{"compound": "CdZnSSe", "space_group": "P3m1", "system": "+2% biaxial strain in the (0001) plane", "method": "PBEsol+U", "volume [Å^3/atom]": 23.9}
{"compound": "InAs", "space_group": "Pa-3", "method": "PBEsol+D3(BJ)", "volume [Å^3/atom]": 25.2, "observed": "InAs (F-43m): volume 27.79 Å³/atom (diffraction)"}
{"compound": "hexagonal WSi2", "space_group": "P6_222", "method": "r2SCAN", "volume [Å^3/atom]": 13.4, "observed": "WSi2 (I4/mmm): volume 13.48 Å³/atom (diffraction)"}
{"compound": "InB7N8", "space_group": "Cmm2", "system": "under an applied pressure of 2 GPa", "method": "GFN1-xTB (tight binding)", "volume [Å^3/atom]": 9.6}
{"compound": "Ti4GaAl3", "space_group": "Pmmm", "system": "+1% (010) biaxial strain", "method": "MACE-MPA-0 (machine-learned potential)", "volume [Å^3/atom]": 16.2}
{"compound": "YLi2B2C", "space_group": "I4/mmm", "method": "PBE", "volume [Å^3/atom]": 12.9}
{"compound": "In3O4Br", "space_group": "P4/mmm", "system": "at 16 GPa", "method": "PBEsol", "volume [Å^3/atom]": 13.1}
{"compound": "AlGaAsP", "space_group": "Pmm2", "system": "+2.4% biaxial strain in the (010) plane", "method": "PBE", "volume [Å^3/atom]": 23.0}
{"compound": "TiNbCo6", "space_group": "P-6m2", "method": "PBEsol", "volume [Å^3/atom]": 11.3}
{"compound": "LiBi8InTe14", "space_group": "P2/m", "method": "PBE+D3(BJ)", "volume [Å^3/atom]": 32.2}
{"compound": "SnSi2O6", "space_group": "C222", "system": "-1.6% biaxial strain in the (001) plane", "method": "PBEsol", "volume [Å^3/atom]": 16.1}
{"compound": "t-Te", "method": "PBE+D3", "volume [Å^3/atom]": 33.4, "observed": "volume 34.00 Å³/atom (diffraction)"}
{"compound": "CoZnS2", "space_group": "Cm", "method": "PBEsol", "volume [Å^3/atom]": 17.5}
{"compound": "VTaO4", "space_group": "Cmmm", "system": "+1% (100) biaxial strain", "method": "PBE", "volume [Å^3/atom]": 11.5}
{"compound": "Ba2ZrTiO6", "space_group": "Fm-3m", "method": "PBEsol", "volume [Å^3/atom]": 13.6}
{"compound": "wurtzite HgSe", "method": "PBE", "volume [Å^3/atom]": 30.9, "observed": "HgSe (F-43m): volume 27.98 Å³/atom (diffraction)"}
{"compound": "Hg4Te3Se", "space_group": "P-43m", "system": "uniaxial strain ε = +0.8% along [110]", "method": "LDA", "volume [Å^3/atom]": 32.3}
{"compound": "RuCo3NiSi10", "space_group": "Imm2", "system": "+2% biaxial strain in the (001) plane", "method": "r2SCAN", "volume [Å^3/atom]": 13.3}
{"compound": "W", "system": "-1.5% (001) biaxial strain", "method": "GFN1-xTB (tight binding)", "volume [Å^3/atom]": 16.8, "observed": "unstrained W (Im-3m): volume 15.85 Å³/atom (diffraction)"}
{"compound": "ZnCd", "space_group": "Fd-3m", "method": "r2SCAN", "volume [Å^3/atom]": 18.6}
{"compound": "Si2N2O", "space_group": "Cmc2_1", "method": "MACE-MPA-0 (machine-learned potential)", "volume [Å^3/atom]": 12.2, "observed": "volume 11.70 Å³/atom (diffraction)"}
{"compound": "AuAlTe2", "space_group": "P3m1", "system": "-3.6% (0001) biaxial strain", "method": "MACE-MPA-0 (machine-learned potential)", "volume [Å^3/atom]": 30.4}
{"compound": "ZrSn3S8", "space_group": "C2/m", "method": "MACE-MPA-0+D3(BJ) (machine-learned potential)", "volume [Å^3/atom]": 22.2}
{"compound": "Zr2CSi", "space_group": "Pmc2_1", "method": "PBEsol", "volume [Å^3/atom]": 14.3}
{"compound": "PtCu2Al", "space_group": "R3m", "method": "optB88-vdW", "volume [Å^3/atom]": 13.5}
{"compound": "Hf2Zr3Se10", "space_group": "I4/mmm", "method": "PET-OMAD-S (machine-learned potential)", "volume [Å^3/atom]": 22.7}
{"compound": "CuBiBr2I2", "space_group": "P2/m", "system": "at 4.5 GPa", "method": "PBE+D3(BJ)", "volume [Å^3/atom]": 27.6}
{"compound": "MgZn", "space_group": "Pm-3m", "method": "r2SCAN", "volume [Å^3/atom]": 17.3}
{"compound": "PbZnSSe", "space_group": "P3m1", "method": "PBEsol", "volume [Å^3/atom]": 26.8}
{"compound": "2H-TaS2", "space_group": "P6_3/mmc", "system": "under an applied pressure of 6 GPa", "method": "PBE+rVV10L", "volume [Å^3/atom]": 17.9, "observed": "TaS2 (P63/mmc) at ambient pressure: volume 19.18 Å³/atom (diffraction)"}
{"compound": "NaYF4", "space_group": "R-3m", "method": "PBE", "volume [Å^3/atom]": 14.5}
{"compound": "InGa2NAs2", "space_group": "P3m1", "method": "PBE", "volume [Å^3/atom]": 21.4}